{"formula": "Hf3Ir2Ru4Ti3", "sg": "P4/mmm", "xc": "HSE", "density of states N(E) averaged over approximately E_F ± 0.4 eV [states/eV per atom]": 0.464}
{"formula": "NbMoTe4", "sg": "P-3m1", "xc": "r²SCAN", "density of states N(E) averaged over approximately E_F ± 0.4 eV [states/eV per atom]": 0.441}
{"formula": "PtSe8Sn2V", "sg": "P3m1", "xc": "rVV10", "density of states N(E) averaged over approximately E_F ± 0.4 eV [states/eV per atom]": 0.381, "spin polarization near the Fermi level [%]": 56.87, "maximum atom-resolved spin moment [μ_B]": 1.530}
{"formula": "AgPS", "sg": "Pnma", "case": "+3% shear deformation between [010] and [100]", "xc": "GGA-PBEsol", "density of states N(E) averaged over approximately E_F ± 0.4 eV [states/eV per atom]": 0.070, "strain-induced change in total energy [meV/atom]": 0.403, "shear stress σ_s [GPa]": 0.220}
{"formula": "As2CrPd3", "sg": "Ibam", "xc": "GGA-PBEsol", "density of states N(E) averaged over approximately E_F ± 0.4 eV [states/eV per atom]": 0.574, "spin polarization near the Fermi level [%]": -16.53, "maximum atom-resolved spin moment [μ_B]": 1.732}
{"formula": "SrCu2O3", "sg": "Pmmn", "case": "-0.8% biaxial strain in the (010) plane", "xc": "LDA", "density of states N(E) averaged over approximately E_F ± 0.4 eV [states/eV per atom]": 0.299, "strain-induced change in total energy [meV/atom]": 1.011, "average in-plane stress (tensile positive) [GPa]": -1.632}
{"formula": "CoNi2RhRu2", "sg": "Cm", "case": "P = 4 GPa", "xc": "r²SCAN", "density of states N(E) averaged over approximately E_F ± 0.4 eV [states/eV per atom]": 1.154, "spin polarization near the Fermi level [%]": -9.56, "maximum atom-resolved spin moment [μ_B]": 2.006}
{"formula": "Ge4Ir8Li3Mg", "sg": "I4/mmm", "xc": "LDA", "density of states N(E) averaged over approximately E_F ± 0.4 eV [states/eV per atom]": 0.241}
{"formula": "Cu2HfIn2Pt2Ti", "sg": "I-4", "xc": "GGA-PBEsol", "density of states N(E) averaged over approximately E_F ± 0.4 eV [states/eV per atom]": 0.469}
{"formula": "Fe6Ge6Hf", "sg": "P6/mmm", "case": "biaxially strained by -2.4% in the (10-10) plane", "xc": "WC", "density of states N(E) averaged over approximately E_F ± 0.4 eV [states/eV per atom]": 0.922, "spin polarization near the Fermi level [%]": -43.85, "maximum atom-resolved spin moment [μ_B]": 1.277, "measured": "unstrained Fe6Ge6Hf (P6/mmm): ordered moment = 1.9 μB (for Fe, powder neutron diffraction at low temperature)"}
{"formula": "Hf4CO", "sg": "I41md", "xc": "MS-B86bl", "density of states N(E) averaged over approximately E_F ± 0.4 eV [states/eV per atom]": 0.410}
{"formula": "Nb12InAl3", "sg": "Pmmm", "case": "+1.5% uniaxial strain along [010], other dimensions held", "xc": "GGA-PBEsol", "remark": "doubtful: the average over energy may be far from the value at the Fermi level itself, and can even change the other way", "density of states N(E) averaged over approximately E_F ± 0.4 eV [states/eV per atom]": 1.198}
{"formula": "MnV15", "sg": "Cmmm", "xc": "r²SCAN", "density of states N(E) averaged over approximately E_F ± 0.4 eV [states/eV per atom]": 1.438}
{"formula": "Au3GeS4", "sg": "Pmn21", "xc": "HSE", "density of states N(E) averaged over approximately E_F ± 0.4 eV [states/eV per atom]": 0.384}
{"formula": "CoRh2Te2Se2", "sg": "Imma", "xc": "HSE", "remark": "doubtful: the average over energy may be far from the value at the Fermi level itself, and can even change the other way", "density of states N(E) averaged over approximately E_F ± 0.4 eV [states/eV per atom]": 0.463}
{"formula": "elemental phosphorus (P)", "sg": "Pa-3", "case": "P = 1.5 GPa", "xc": "PBEsol+D3(BJ)", "remark": "doubtful", "density of states N(E) averaged over approximately E_F ± 0.4 eV [states/eV per atom]": 0.347}
{"formula": "O8Ta3W", "sg": "I4/mmm", "xc": "r²SCAN", "density of states N(E) averaged over approximately E_F ± 0.4 eV [states/eV per atom]": 1.034}
{"formula": "IrMn3RhSe8", "sg": "Cm", "case": "P = 4 GPa", "xc": "vdW-DF", "remark": "not the ground state", "density of states N(E) averaged over approximately E_F ± 0.4 eV [states/eV per atom]": 0.599, "spin polarization near the Fermi level [%]": 4.82, "maximum atom-resolved spin moment [μ_B]": 3.248}
{"formula": "Ge3Sb2Se3Te3", "sg": "R3m", "xc": "SCAN", "density of states N(E) averaged over approximately E_F ± 0.4 eV [states/eV per atom]": 0.212}
{"formula": "AgCdCr4Se8", "sg": "F-43m", "xc": "r²SCAN", "density of states N(E) averaged over approximately E_F ± 0.4 eV [states/eV per atom]": 0.303, "spin polarization near the Fermi level [%]": 47.31, "Hill-averaged shear modulus G_H [GPa]": 18.39, "Hill-averaged Young's modulus [GPa]": 50.83, "c11 [GPa]": 91.76, "c12 [GPa]": 62.02}
{"formula": "Au2CaIn8Sr", "sg": "Pmm2", "xc": "r²SCAN", "density of states N(E) averaged over approximately E_F ± 0.4 eV [states/eV per atom]": 0.398}
{"formula": "Ag5Cr", "sg": "C2/m", "xc": "LAK", "density of states N(E) averaged over approximately E_F ± 0.4 eV [states/eV per atom]": 0.307, "maximum atom-resolved spin moment [μ_B]": 4.067}
{"formula": "vanadium(IV) selenide (VSe2)", "sg": "P-3m1", "case": "spin polarisation off", "xc": "r2SCAN+D3(BJ)", "density of states N(E) averaged over approximately E_F ± 0.4 eV [states/eV per atom]": 0.643, "relative energy vs. FM start [meV per V atom]": 135.7}
{"formula": "monoclinic purple tungsten oxide", "case": "biaxially strained by +1.5% in the (001) plane", "xc": "r2SCAN+SOC", "density of states N(E) averaged over approximately E_F ± 0.4 eV [states/eV per atom]": 0.188, "strain-induced change in total energy [meV/atom]": 8.866, "average in-plane stress (tensile positive) [GPa]": 7.061}